{"compound": "Mo2SSe2Te", "space_group": "P21/m", "system": "2D sheet, layer count 2", "method": "PBE+D3(BJ)", "valence band maximum below the vacuum level [eV]": 5.2}
{"compound": "NbN", "space_group": "I41md", "system": "(110) surface, 7.2 Å film", "method": "DFT-PBE", "valence band maximum below the vacuum level [eV]": 2.8}
{"compound": "ZrSn2Se6", "system": "sheet", "method": "rSCAN", "valence band maximum below the vacuum level [eV]": 6.3}
{"compound": "brucite H2MgO2", "system": "2D sheet, layer count 2", "method": "r²SCAN+rVV10", "valence band maximum below the vacuum level [eV]": 4.7}
{"compound": "CdHgZnTe3", "space_group": "Imm2", "system": "(010) surface, 4.6 Å film", "method": "DFT-PBE", "valence band maximum below the vacuum level [eV]": 5.2}
{"compound": "orthorhombic InS", "space_group": "Pnnm", "system": "(001) surface, 3.9 Å slab", "method": "HSE06@PBE", "valence band maximum below the vacuum level [eV]": 5.9}
{"compound": "ZrO2", "space_group": "P42/nmc", "system": "(101) surface, 14.7 Å film", "method": "DFT (LDA)", "valence band maximum below the vacuum level [eV]": 6.9}
{"compound": "lautite (CuAsS)", "system": "(100) surface, 16.9 Å slab", "method": "BLYP", "valence band maximum below the vacuum level [eV]": 4.1}
{"compound": "ordered GaTe0.5Se0.5", "system": "2D sheet", "method": "DFT-PBEsol", "remark": "doubtful", "valence band maximum below the vacuum level [eV]": 5.1}
{"compound": "alpha-quartz SiO2", "space_group": "P3221", "system": "(0001) surface, 5.5 Å slab", "method": "DFT-PBE", "valence band maximum below the vacuum level [eV]": 8.2, "experiment": "SiO2 (amorphous): ionisation energy 9.4 eV"}
{"compound": "chalcopyrite CuInSe2", "system": "(110) surface, 6.2 Å slab", "method": "DFT-PBEsol", "valence band maximum below the vacuum level [eV]": 5.2, "experiment": "CuInSe2 (I-42d): ionisation energy 5.65 eV (single crystal, (011) face, photoelectron spectroscopy)"}
{"compound": "rock-salt SnTe", "space_group": "Fm-3m", "system": "(001) surface, 18.9 Å film", "method": "HSEsol", "remark": "doubtful: the step to a band edge, which was taken from another method's bands, may not hold here", "valence band maximum below the vacuum level [eV]": 4.2}
{"compound": "MgZn4S5", "space_group": "Imm2", "system": "(100) surface, 3.8 Å film", "method": "HSE06@PBE", "valence band maximum below the vacuum level [eV]": 7.1}
{"compound": "YNbO4", "space_group": "P21", "system": "(100) surface, 10.2 Å slab", "method": "HSE06+D3(BJ)-ATM", "valence band maximum below the vacuum level [eV]": 7.8}
{"compound": "NbP", "space_group": "I41md", "system": "(110) surface, 8.2 Å slab", "method": "PW91", "valence band maximum below the vacuum level [eV]": 4.0}
{"compound": "TlSe-type TlInS2", "system": "(100) surface, 7.7 Å slab", "method": "r²SCAN+rVV10", "valence band maximum below the vacuum level [eV]": 6.3}
{"compound": "ordered In0.25Ga0.75Se", "space_group": "P21/m", "system": "2D sheet, 1 layer thick", "method": "r²SCAN+D4", "remark": "doubtful", "valence band maximum below the vacuum level [eV]": 6.0}
{"compound": "SrSnS2", "space_group": "P21/c", "system": "(010) surface, 17.5 Å slab", "method": "HSE06@PBE", "valence band maximum below the vacuum level [eV]": 4.2}
{"compound": "Si2N2O", "space_group": "Cmc21", "system": "(010) surface, 11.0 Å slab", "method": "HSEsol", "valence band maximum below the vacuum level [eV]": 7.6}
{"compound": "AlBr3", "space_group": "C2/m", "system": "2D sheet, layer count 2", "method": "HSE06@PBE", "valence band maximum below the vacuum level [eV]": 7.8}
{"compound": "ordered PtS0.25Se1.75", "space_group": "Pm", "system": "2D sheet, layer count 2", "method": "rev-vdW-DF2", "remark": "doubtful", "valence band maximum below the vacuum level [eV]": 5.3}
{"compound": "TlGaAlP3", "space_group": "Imm2", "system": "(010) surface, 8.0 Å slab", "method": "vdW-DF-cx", "valence band maximum below the vacuum level [eV]": 5.3}
{"compound": "Rb2PdC2", "space_group": "P-3m1", "system": "(11-20) surface, 5.3 Å slab", "method": "DFT-r2SCAN", "valence band maximum below the vacuum level [eV]": 1.4}
{"compound": "Pb3SO6", "space_group": "P21/m", "system": "sheet, 2 layers", "method": "DFT-r2SCAN", "valence band maximum below the vacuum level [eV]": 6.7}
{"compound": "ordered Al0.5Ga0.5As", "space_group": "P-4m2", "system": "(100) surface, 6.1 Å slab", "method": "DFT-PBE", "valence band maximum below the vacuum level [eV]": 5.2}
{"compound": "γ-P3N5", "system": "(100) surface, 3.9 Å slab", "method": "DFT-HSE06", "valence band maximum below the vacuum level [eV]": 5.2}
{"compound": "Hf2ZrS3Se3", "space_group": "Cm", "system": "2D sheet, 1 layer thick", "method": "HSE06@PBE", "valence band maximum below the vacuum level [eV]": 6.2}
{"compound": "ZrSiC2", "space_group": "Pmc21", "system": "(010) surface, 6.2 Å slab", "method": "DFT-PBE", "valence band maximum below the vacuum level [eV]": 3.7}
{"compound": "SiS2", "space_group": "P42/nmc", "system": "sheet, 3 layers", "method": "RPBE+D3", "valence band maximum below the vacuum level [eV]": 5.5}
{"compound": "cotunnite-type CaF2", "system": "(010) surface, 5.5 Å slab", "method": "DFT-PBE", "valence band maximum below the vacuum level [eV]": 8.5, "experiment": "CaF2 (Fm-3m): ionisation energy 11.96 eV (printed as work function, Fermi energy plus half the gap)"}
{"compound": "β-Ga2O3", "system": "(100) surface, 17.9 Å slab", "method": "DFT-PBEsol", "valence band maximum below the vacuum level [eV]": 7.1}
{"compound": "CdZnCl4", "space_group": "C2/m", "system": "sheet, 1 layer", "method": "HSE06@PBE", "valence band maximum below the vacuum level [eV]": 8.8}